Calculated properties

Crystal & Symmetry & System & Method & Remark & Calculated band gap [eV] & experiment \\
\hline
BiSb$_3$Te$_6$(010) surface & P2$_1$/m & d$_{slab}$ = 8.5 Å & HISS & - & 1.09 & bulk BiSb3Te6 (alloy, R-3m): band gap = 0.17 eV (FTIR absorption edge) \\
Sn$_2$RuLa$_6$(10$\bar{1}$0) surface & P$\bar{6}$2m & d$_{slab}$ = 7.3 Å & HSE06 & - & 0.00 & - \\
AgCuCa$_2$Te$_2$F$_2$ & P$\bar{4}$m2 & - & r2SCAN & - & 1.98 & - \\
WPd5Cu4 & P4/mmm & (101) surface, 11.0 Å film & SOGGA & - & 0.00 & - \\
MgCu2SiS2Se2 & Fmm2 & - & r2SCAN & - & 1.68 & - \\
Pd$_2$Co(100) surface & C2/m & d$_{slab}$ = 9.7 Å & r2SCAN & - & 0.00 & - \\
Sc3Zn2Ga & P-3m1 & (11-20) surface, 9.3 Å film & HSE12s & - & 0.00 & - \\
InHgCsCl$_6$(11$\bar{2}$0) surface & P312 & d$_{slab}$ = 6.8 Å & HISS & - & 5.39 & - \\
SnInAu$_2$(11$\bar{2}$0) surface & R3m & d$_{slab}$ = 5.9 Å & HSE06 & - & 0.00 & - \\
YLi$_2$O$_6$I(11$\bar{2}$0) surface & R$\bar{3}$ & d$_{slab}$ = 10.3 Å & PBEsol & - & 1.19 & - \\
CuAgLi$_4$ & Amm2 & - & HISS & - & 0.00 & - \\
Pt$_5$Rh(110) surface & P4/mmm & d$_{slab}$ = 7.8 Å & HSE06 & - & 0.00 & - \\
Nb$_2$HfSe$_6$ & C2/m & atomically thin sheet, 1-layer & HSE06+D3(BJ) & - & 0.00 & - \\
Ga$_2$GeS(110) surface & I$\bar{4}$2d & d$_{slab}$ = 7.9 Å & HSE06 & - & 1.61 & - \\
Rb2Al3 & I4/mmm & - & r2SCAN & doubtful: the gap is so narrow that the bands may be crossed or inverted & 0.10 & - \\
Sr3AsBi & Pmmn & (100) surface, 9.6 Å film & HSE06 & - & 0.75 & - \\